Calculated properties

* tetradymite (Bi2Te2S) (space group R-3m), +6.75% shear, axes [1-100] and [0001]: r2SCAN+D3(BJ) calculated smallest direct gap 0.545 eV [experiment: unstrained Bi2Te2S (R-3m): band gap 0.22 eV (polycrystal, from the Seebeck coefficient against temperature)]
* rhombohedral C3H12InN (space group R3m): HSE06+D3(BJ) calculated smallest direct gap 5.921 eV
* monoclinic C4O2Se4 (space group P2_1/c), -0.75% biaxial strain parallel to (010): EV93 calculated smallest direct gap 2.756 eV
* tetragonal ordered In0.5Al0.5P (space group P-4m2), +3% strain along [001], no Poisson relaxation: HSE06@PBE calculated smallest direct gap 2.279 eV [experiment: In0.5Al0.5P (alloy, F-43m): smallest direct gap 2.61 eV (film, 6e+17 carriers per cm³, p-type cladding layer in laser structure, photoreflectance)]
* rhombohedral ordered Mg0.5Zn0.5S0.75Se0.25 (space group R3m): DFT-HSE06 calculated smallest direct gap 2.915 eV
* hexagonal BaLiBi (space group P6_3/mmc), +5.4% shear, axes [0001] and [1-100]: GW (G₀W₀@HSE06) calculated smallest direct gap 1.321 eV
* MgLiCuSnSTe3 (space group P1): AM05 calculated smallest direct gap 0.543 eV
* scotlandite (lead(II) sulfite), +2.4% shear, axes [010] and [100]: HSE06@PBE calculated smallest direct gap 4.359 eV
* Lu2Pt2O7 (space group Fd-3m): revPBE0 calculated smallest direct gap 4.558 eV, median energy of the optical transitions 8.640 eV
* cubic xenon (Xe) (space group Im-3m), at 1.5 gigapascals: HSE06+D3 calculated smallest direct gap 7.474 eV [experiment: Xe (Fm-3m) at ambient pressure: band gap 9.28 eV (experimental value quoted from Haensel et al.)]
* monoclinic C10Br8 (space group P2_1/c): HSE03+SOC calculated smallest direct gap 2.619 eV
* monoclinic mercury(II) cyanamide (HgCN2) (space group P2_1/c): DFT-HSE06 calculated smallest direct gap 3.213 eV, median energy of the optical transitions 7.788 eV
* α-SrSiO3 (space group C2/c), -1.2% uniaxial strain along [010]: DFT-PBEsol calculated smallest direct gap 4.685 eV
* tetragonal Au2Bi2O2SSe (space group P4mm): TASK calculated smallest direct gap 1.005 eV
* rhombohedral Y2ScAlO6 (space group R-3), +1.6% uniaxial strain parallel to [0001]: PBE0 calculated smallest direct gap 7.091 eV
* tetragonal C5H12O4 (space group I-4), at 6 gigapascals: HSE06+D3 calculated smallest direct gap 7.219 eV, hole mass (harmonic mean over directions) 1.899 m_e
* trigonal ordered In0.5Al1.5BN3 (space group P3m1), at 10 gigapascals: optB88-vdW calculated smallest direct gap 1.247 eV
* monoclinic thionyl dichloride (SOCl2) (space group P2_1/c), at 4 gigapascals: HSE03 calculated smallest direct gap 4.708 eV
* monoclinic K2SrCd2Te4 (space group C2/m): DFT-HSE06 calculated smallest direct gap 2.118 eV
* rhombohedral Cd4BeS5 (space group R3m): DFT-PBEsol calculated smallest direct gap 1.250 eV
* C28H16N2 (space group C2/c), at 4.5 GPa: HSE06+D3(BJ) (remark: doubtful: the cell isn't fully relaxed) calculated smallest direct gap 2.068 eV
* orthorhombic thiocyanogen (C2N2S2) (space group P2_12_12_1): rev-vdW-DF2 calculated smallest direct gap 2.433 eV
* Ge2N2O (space group Cmc21), +1.5% uniaxial strain along [100], other dimensions held: BLYP calculated smallest direct gap 2.884 eV
* hexagonal Li2Ba2PBi (space group P-6m2): DFT-HSE06 calculated smallest direct gap 1.175 eV, hole mass (harmonic mean over directions) 0.266 m_e